Simulation summary

When Pb3C2Ge [P3m1] (+3% uniaxial strain along [0001]) is calculated with PBEsol, the a-axis lattice constant is 3.868 Å, the c is 10.41 Å, the volumetric mass density is 8.845 g cm⁻³, the average nearest-neighbor distance is 2.373 Å, the shortest Ge–neighbor distance in the first coordination shell is 2.681 Å and the distance from germanium to the furthest atom in its first coordination sphere is 2.849 Å.
When Cu$_{2}$NiO$_{3}$ [P4$_{2}$/mmc, No. 131] (+1.2% uniaxial strain along [110]) is calculated with PBE, the a-axis lattice constant is 2.911 Å, the c is 15.44 Å, the volumetric mass density is 5.937 g cm⁻³, the average nearest-neighbor distance is 1.930 Å, the shortest Ni–neighbor distance in the first coordination shell is 1.902 Å and the distance from nickel to the furthest atom in its first coordination sphere is 1.902 Å.
In the lab, unstrained KBe2BO3F2 (R32) shows a = 4.427, c = 18.744 Å and a density of 2.4 g/cm³ (single crystal). When KBBF (KBe2BO3F2) [R32] (-2.25% biaxial strain in the (0001) plane) is calculated with PBE, the a-axis lattice constant is 4.358 Å, the c is 19.97 Å, the volumetric mass density is 2.334 g cm⁻³, the average nearest-neighbor distance is 1.604 Å, the shortest Be–neighbor distance in the first coordination shell is 1.550 Å and the distance from beryllium to the furthest atom in its first coordination sphere is 1.616 Å.
When YHf$_{2}$Ta [Pmm2, No. 25] (-0.8% biaxial strain in the (001) plane) is calculated with PBE, the a-axis lattice constant is 3.141 Å, the b is 5.015 Å, the c is 5.810 Å, the volumetric mass density is 11.38 g cm⁻³, the average nearest-neighbor distance is 3.050 Å and the shortest Y–neighbor distance in the first coordination shell is 3.141 Å.
When In$_{2}$Ga$_{2}$SSe$_{3}$ [P3m1, No. 156] (-1.2% biaxial strain in the (0001) plane) is calculated with PBE+D3(BJ), the a-axis lattice constant is 3.804 Å, the c is 16.38 Å, the volumetric mass density is 5.161 g cm⁻³, the average nearest-neighbor distance is 2.525 Å, the shortest S–neighbor distance in the first coordination shell is 2.408 Å and the distance from sulfur to the furthest atom in its first coordination sphere is 2.408 Å.
We ran PBEsol on Li2SnWO6 [P4/m] (at 2.5 GPa) and found that its a-axis lattice constant is 5.341 Å, its c is 3.875 Å, its volumetric mass density is 6.194 g cm⁻³, its average nearest-neighbor distance is 1.993 Å, its shortest W–neighbor distance in the first coordination shell is 1.889 Å and its distance from tungsten to the furthest atom in its first coordination sphere is 1.938 Å.
We ran PBE on Ta3Al5 [Pmmm] and found that its a-axis lattice constant is 3.876 Å, its b is 4.077 Å, its c is 8.309 Å, its volumetric mass density is 8.569 g cm⁻³, its average nearest-neighbor distance is 2.775 Å and its shortest Al–neighbor distance in the first coordination shell is 2.738 Å.
We ran r2SCAN on CoAl3 [P4/mmm] and found that its a-axis lattice constant is 2.728 Å, its c is 7.404 Å, its volumetric mass density is 4.215 g cm⁻³, its average nearest-neighbor distance is 2.520 Å, its shortest Al–neighbor distance in the first coordination shell is 2.450 Å and its distance from aluminum to the furthest atom in its first coordination sphere is 3.021 Å.
We ran PBEsol on TiTaAlC [P-3m1, No. 164] and found that its a-axis lattice constant is 3.056 Å, its c is 13.76 Å, its volumetric mass density is 7.994 g cm⁻³ and its average nearest-neighbor distance is 2.310 Å.
When ordered Zn$_{0.5}$Cd$_{0.5}$O [P4/mmm, No. 123] is calculated with r2SCAN, the a-axis lattice constant is 3.201 Å, the c is 4.515 Å, the volumetric mass density is 7.528 g cm⁻³, the average nearest-neighbor distance is 2.257 Å, the shortest Cd–neighbor distance in the first coordination shell is 2.257 Å and the distance from cadmium to the furthest atom in its first coordination sphere is 2.264 Å.
We ran r2SCAN on ordered Ge$_{0.25}$Si$_{0.75}$O$_{2}$ [P-4, No. 81] (+1.5% biaxial strain in the (001) plane) and found that its a-axis lattice constant is 5.014 Å, its c is 7.371 Å, its volumetric mass density is 2.552 g cm⁻³, its average nearest-neighbor distance is 1.627 Å, its shortest O–neighbor distance in the first coordination shell is 1.618 Å and its distance from oxygen to the furthest atom in its first coordination sphere is 1.731 Å.
When Hf3CoRu2B3 [Amm2] (-1% biaxial strain in the (100) plane) is calculated with PBEsol, the a-axis lattice constant is 3.219 Å, the b is 10.96 Å, the c is 6.204 Å, the volumetric mass density is 12.58 g cm⁻³, the average nearest-neighbor distance is 2.335 Å and the shortest Hf–neighbor distance in the first coordination shell is 2.472 Å.
When GaNbO$_{4}$ [P-4m2, No. 115] is calculated with PBEsol, the a-axis lattice constant is 3.407 Å, the c is 5.251 Å, the volumetric mass density is 6.173 g cm⁻³ and the average nearest-neighbor distance is 1.925 Å.
We ran rev-vdW-DF2 on hexagonal NbWTe4 [P-6m2, #187] and found that its a-axis lattice constant is 3.616 Å, its c is 13.95 Å, its volumetric mass density is 8.276 g cm⁻³ and its average nearest-neighbor distance is 2.777 Å.
When LaB6 (Pm-3m) is measured, a = 4.156 Å (cubic hexaboride, 300 K, neutron powder diffraction) and the density is 4.76 g/cm³. When LaB$_{6}$ [Pm-3m, No. 221] is calculated with r2SCAN, the a-axis lattice constant is 4.152 Å, the volumetric mass density is 4.727 g cm⁻³, the average nearest-neighbor distance is 1.859 Å, the shortest La–neighbor distance in the first coordination shell is 3.051 Å and the distance from lanthanum to the furthest atom in its first coordination sphere is 3.051 Å.
We ran r2SCAN on ordered Ge$_{0.3}$Si$_{0.7}$ [Imm2, No. 44] (-1.5% biaxial strain in the (001) plane) and found that its a-axis lattice constant is 3.838 Å, its b is 19.16 Å, its c is 5.559 Å, its volumetric mass density is 3.368 g cm⁻³, its average nearest-neighbor distance is 2.350 Å and its shortest Ge–neighbor distance in the first coordination shell is 2.379 Å.
When Zr$_{2}$GeSiO$_{8}$ [P3, No. 143] (+1.5% uniaxial strain along [11-20]) is calculated with PBEsol, the a-axis lattice constant is 5.862 Å, the c is 9.635 Å, the volumetric mass density is 2.358 g cm⁻³, the average nearest-neighbor distance is 1.728 Å, the shortest Ge–neighbor distance in the first coordination shell is 1.741 Å and the distance from germanium to the furthest atom in its first coordination sphere is 1.741 Å.
When SnGe$_{2}$O$_{6}$ [C222, No. 21] is calculated with PBE, the a-axis lattice constant is 5.533 Å, the b is 9.891 Å, the c is 6.177 Å, the volumetric mass density is 3.536 g cm⁻³, the average nearest-neighbor distance is 1.773 Å and the shortest Sn–neighbor distance in the first coordination shell is 1.949 Å.
When InGaAsSb [Pm, No. 6] is calculated with PBEsol, the a-axis lattice constant is 6.101 Å, the b is 4.303 Å, the c is 8.638 Å, the volumetric mass density is 5.582 g cm⁻³, the average nearest-neighbor distance is 2.569 Å and the β (conventional cell) is 90.04 °.
We ran PBE on V$_{2}$W$_{3}$N$_{5}$ [P-6m2, No. 187] (-1.2% uniaxial strain along [0001]) and found that its a-axis lattice constant is 2.839 Å, its c is 13.85 Å, its volumetric mass density is 12.43 g cm⁻³, its average nearest-neighbor distance is 2.133 Å, its shortest V–neighbor distance in the first coordination shell is 2.088 Å and its distance from vanadium to the furthest atom in its first coordination sphere is 2.107 Å.
We ran PBEsol on BiYAl$_{2}$O$_{6}$ [I-42m, No. 121] (at 4 GPa) and found that its a-axis lattice constant is 5.200 Å, its c is 7.505 Å, its volumetric mass density is 7.328 g cm⁻³, its average nearest-neighbor distance is 1.977 Å and its mean Y-site bond distance (CN = 4) is 2.316 Å.
When ordered In$_{0.5}$Al$_{0.5}$Bi [P-4m2, No. 115] is calculated with PBE, the a-axis lattice constant is 4.697 Å, the c is 6.632 Å, the volumetric mass density is 6.352 g cm⁻³, the average nearest-neighbor distance is 2.843 Å, the shortest Bi–neighbor distance in the first coordination shell is 2.810 Å and the distance from bismuth to the furthest atom in its first coordination sphere is 2.943 Å.
When AuBiH$_{4}$ [Cmmm, No. 65] (at 3 GPa) is calculated with PBE+D3(BJ), the a-axis lattice constant is 6.328 Å, the b is 6.809 Å, the volumetric mass density is 9.649 g cm⁻³, the shortest Bi–neighbor distance in the first coordination shell is 2.136 Å, the distance from bismuth to the furthest atom in its first coordination sphere is 2.136 Å and the volume strain ε$_{V}$ is -7.004 %.
We ran PBE on TiMoN$_{2}$ [P-6m2, No. 187] (+0.5% uniaxial strain along [0001]) and found that its a-axis lattice constant is 2.878 Å, its c is 11.11 Å, its volumetric mass density is 7.162 g cm⁻³, its average nearest-neighbor distance is 2.156 Å, its shortest N–neighbor distance in the first coordination shell is 2.132 Å and its distance from nitrogen to the furthest atom in its first coordination sphere is 2.198 Å.
When a nanosheet of BN is calculated with PBEsol, the a-axis lattice constant is 2.505 Å, the average nearest-neighbor distance is 1.446 Å and the distance between the outermost atomic planes is 0.000 Å.
When CsGaS2 (C2/c) is measured, a = 10.572, b = 10.571, c = 16.085 Å (monoclinic TlGaSe2 type, layered, single crystal, 293 K, single-crystal XRD, on the paper's own axes). We ran PBE on CsGaS$_{2}$-mC16 and found that its a-axis lattice constant is 7.732 Å, its b is 12.39 Å, its c is 6.006 Å, its volumetric mass density is 3.342 g cm⁻³, its average nearest-neighbor distance is 2.675 Å and its β (conventional cell) is 112.9 °.
When GeSb$_{2}$SeTe$_{3}$ [Imm2, No. 44] is calculated with r2SCAN, the a-axis lattice constant is 5.940 Å, the b is 6.073 Å, the c is 12.34 Å, the volumetric mass density is 5.803 g cm⁻³, the average nearest-neighbor distance is 2.773 Å and the shortest Se–neighbor distance in the first coordination shell is 2.430 Å.
We ran PBEsol on LaAl$_{3}$C$_{3}$ [P6$_{3}$/mmc, No. 194] (at 9 GPa) and found that its a-axis lattice constant is 3.407 Å, its c is 17.53 Å, its volumetric mass density is 4.822 g cm⁻³, its average nearest-neighbor distance is 2.093 Å, its shortest C–neighbor distance in the first coordination shell is 1.965 Å and its distance from carbon to the furthest atom in its first coordination sphere is 2.072 Å.
In the lab, VO2 (P42/mnm) shows a = 4.55, c = 2.87 Å (rutile type) and a density of 4.65 g/cm³ (C4 (rutile type)). When rutile VO$_{2}$ [P4$_{2}$/mnm, No. 136] is calculated with PBEsol, the a-axis lattice constant is 4.536 Å, the c is 2.802 Å, the volumetric mass density is 4.777 g cm⁻³ and the average nearest-neighbor distance is 1.905 Å.
When Ge$_{2}$CO$_{2}$ [I-4m2, No. 119] is calculated with PBE+D3(BJ), the a-axis lattice constant is 3.131 Å, the c is 12.41 Å, the volumetric mass density is 5.168 g cm⁻³, the average nearest-neighbor distance is 1.846 Å, the shortest Ge–neighbor distance in the first coordination shell is 1.823 Å and the distance from germanium to the furthest atom in its first coordination sphere is 1.941 Å.
Experiment gives PtSe2 (1T, P-3m1) at ambient pressure a = 3.728, c = 5.081 Å. Experiment gives PtSe2 (P-3m1) at ambient pressure a density of 9.53 g/cm³. We ran PBE+D3(BJ) on 1T-PtSe2 [P-3m1] (at 2 GPa) and found that its a-axis lattice constant is 3.759 Å, its c is 4.712 Å, its volumetric mass density is 10.17 g cm⁻³, its average nearest-neighbor distance is 2.518 Å, its shortest Pt–neighbor distance in the first coordination shell is 2.518 Å and its distance from platinum to the furthest atom in its first coordination sphere is 2.518 Å.
We ran r2SCAN on ordered Hf$_{0.5}$Zr$_{0.5}$O$_{2}$ [R-3m, No. 166] (at 6 GPa) and found that its a-axis lattice constant is 3.554 Å, its c is 17.41 Å, its volumetric mass density is 8.726 g cm⁻³ and its average nearest-neighbor distance is 2.168 Å.